Computed values

Task: estimate the DFT-PBE result for intermetallic TaRu2Al (P4/mmm) (-1.5% [100] uniaxial strain).
Answer: electronic DOS in a window of about ±0.2 eV centered on the Fermi energy 0.248 states/eV per atom, ⟨vF⟩ 4.686 10⁵ m/s, elastic strain energy 3.733 meV per atom and stress along the uniaxial loading direction (positive for tension) -5.099 GPa

Task: estimate the SevenNet-0 (machine-learned potential) result for strontium calcium niobium oxide (SrCaNb2O6) (P4/mmm).
Answer: G_Hill 62.38 GPa, E_VRH 167.6 GPa, elastic stiffness constant C11 331.6 GPa, elastic stiffness constant C12 101.3 GPa, elastic stiffness constant C13 101.3 GPa and elastic stiffness constant C33 336.1 GPa

Q: What does DFT (r2SCAN) give for barium titanium tin oxide (Ba2TiSnO6) (P4/mmm) (+2.4% [001] uniaxial strain)?
A: The lattice constant a is 5.711 Å, the unit-cell edge length c is 4.176 Å, the calculated density is 6.549 g/cc, the average nearest-neighbour interatomic distance is 2.180 Å, the minimum first-shell coordination distance d_min of Ti is 1.968 Å and the longest Ti bond length in the first coordination shell is 2.088 Å.

Q: What does DFT (r2SCAN) give for ordered GaP0.2As0.8 (Cm)?
A: The harmonic average of the effective mass of holes over crystal directions is 0.142 m_0.

Q: What does DFT-PBEsol give for intermetallic FeCoNi2 (Fm-3m)?
A: The mean atomic volume is 10.8 Å³/atom.

Task: estimate the LAK result for indium manganese bromide (InMnBr3) (R3m) (remark: not the ground state).
Answer: net magnetic moment μ 1.00 μ_B/atom

Task: estimate the DFT-PBE result for intermetallic In10GaPb (C2).
Answer: average nearest-neighbor distance at the 12-coordinate Pb site 3.441 Å

Task: estimate the DFT-PBE result for Li4AgI5 (I4/mmm).
Answer: harmonic average of the effective mass of holes over crystal directions 0.454 m_0

Q: What does PW91 give for rutile (O2Ti) (+0.75% [100]/[001] shear strain) (remark: doubtful)?
A: The CBM effective mass is 0.82 m_0.
Experimentally, unstrained O2Ti (anatase, I41/amd) has an electron mass of 1 m_e (smallest effective mass, slightly oxygen-deficient).

Task: estimate the HSE06@PBE result for ordered Cd0.75Zn0.25Se (P3m1) (under biaxial strain of -0.75% in the (0001) plane).
Answer: calculated smallest direct gap 1.489 eV

Task: estimate the r2SCAN+D3(BJ) result for bismuth sulfide (BiS2) (Pa-3).
Answer: mean atomic volume 25.1 Å³/atom

Q: What does DFT-PBEsol give for ordered Sn0.25Si0.75O2 (C2/m) (atomic ordering with C2/m symmetry)?
A: The total energy with respect to the P2/m-ordered phase is -8.746 meV per atom.

Q: What does DFT-PBEsol give for potassium palladium oxide (KPd2O3) (R-3m)?
A: The formation energy from the elements is -0.88 eV per atom.

Task: estimate the DFT (r2SCAN) result for lead hafnium oxide (PbHfO3) (Amm2) (under biaxial strain of +2.4% in the (100) plane).
Answer: harmonic average of the effective mass of holes over crystal directions 0.601 m_0 and avg. in-plane stress (+ = tension) 5.783 GPa

Q: What does DFT (r2SCAN) give for strontium calcium hafnium oxide (SrCaHf2O6) (P4mm) (fixed SrCaTi2O6 cell)?
A: The average nearest-neighbour interatomic distance is 2.057 Å and the average nearest-neighbor distance at the 6-coordinate Hf site is 1.949 Å.

Task: estimate the PBE+D3(BJ) result for Ga4SSe2Te (P3m1) (P3m1-type order, 25% pairs of dissimilar atoms).
Answer: mean atomic volume 25.1 Å³/atom

Task: estimate the DFT (LDA) result for scandium niobium oxide (ScNbO4) (P-4m2).
Answer: mean atomic volume 10.1 Å³/atom

Task: estimate the LAK result for nickel lead sulfide (NiPbS2) (P-3m1).
Answer: electronic DOS in a window of about ±0.2 eV centered on the Fermi energy 0.603 states/eV per atom and ⟨vF⟩ 4.105 10⁵ m/s

Task: estimate the HSE06@PBE result for vacancy-ordered double perovskite Cl6Cs2Pt (Fm-3m) (under biaxial strain of -1.5% in the (001) plane).
Answer: calculated smallest direct gap 3.329 eV
As measured, unstrained Cl6Cs2Pt (Fm-3m) has an optical gap of 2.16 eV (powder).

Task: estimate the DFT (r2SCAN) result for YScInN3 (C2/m) (at 8 GPa).
Answer: lattice constant a 10.30 Å, length of lattice vector b 4.659 Å, unit-cell edge length c 6.595 Å, calculated density 6.440 g/cc, average nearest-neighbour interatomic distance 2.267 Å and minimum first-shell coordination distance d_min of Sc 2.222 Å

Task: estimate the DFT-PBEsol result for MgZnSnO4 (Imma) (at 1.5 GPa) (remark: doubtful).
Answer: harmonic average of the effective mass of holes over crystal directions 1.544 m_0

Task: estimate the PBEsol0 result for BiSb5Te6 (P3m1) (remark: doubtful: the step to a band edge, which was taken from another method's bands, may not hold here).
Answer: calculated E_gap 0.64 eV

Task: estimate the MACE-MPA-0 (machine-learned potential) result for Cd2S3Se3Sn4 (P2/m) (remark: without LO-TO splitting).
Answer: highest-frequency Γ mode without LO–TO splitting 193 cm-1

Q: What does DFT-PBEsol give for BaZnCO3F2 (P63/m) (-1.5% biaxial strain in the (10-10) plane) (remark: doubtful)?
A: The harmonic average of the effective mass of holes over crystal directions is 6.974 m_0.

Task: estimate the PET-OMat-S (machine-learned potential) result for CHf2N (C2/m) (atomic ordering with R-3m symmetry).
Answer: total energy with respect to the C2/m-ordered phase -6.594 meV per atom

Task: estimate the DFT (r2SCAN) result for ordered W0.5Mo0.5N (Cc) (under biaxial strain of +1.5% in the (010) plane).
Answer: longest Mo bond length in the first coordination shell 2.270 Å and strain perpendicular to the (010) plane -1.266 %

Q: What does PET-OMat-S (machine-learned potential) give for zinc tin sulfide (ZnSnS2) (R-3m)?
A: The incompressibility is 66 GPa.

Task: estimate the DFT-PBE result for intermetallic NiIr2Sn2 (I4_1/amd).
Answer: lattice constant a 3.951 Å and unit-cell edge length c 22.49 Å

Task: estimate the DFT-PBE result for Au2MnGeS4 (I-42m).
Answer: electronic DOS in a window of about ±0.2 eV centered on the Fermi energy 0.109 states/eV per atom, spin polarisation of the electronic states near the Fermi level 23.86 % and maximum atom-resolved spin moment 4.494 μ_B

Q: What does WC give for magnesium nickel oxide (MgNi2O4) (Fd-3m)?
A: The electronic DOS in a window of about ±0.4 eV centered on the Fermi energy is 0.528 states/eV per atom, the spin polarisation of the electronic states near the Fermi level is 92.09 % and the maximum atom-resolved spin moment is 0.792 μ_B.

Q: What does DFT (LDA) give for zirconium molybdenum nitride (ZrMoN2) (P-3m1)?
A: The formation energy from the elements is -1.30 eV per atom.

Q: What does RPBE give for potassium yttrium hafnium oxide (KYHf2O6) (Amm2) (fixed KLaHf2O6 cell)?
A: The harmonic average of the effective mass of holes over crystal directions is 1.681 m_0.